First-principles data

With r²SCAN, we obtain for Pt3Sb (platinum antimonide) in Pm-3m, #221 a calculated VBM–CBM gap of 0.00 eV.
Calculations on Ca3V2O8 (calcium vanadium oxide) in C2/c, #15 with HSE yield a calculated VBM–CBM gap of 5.15 eV. Experiment gives Ca3V2O8 (R3c) an optical gap of 3.55 eV (powder, UV-vis diffuse reflectance onset).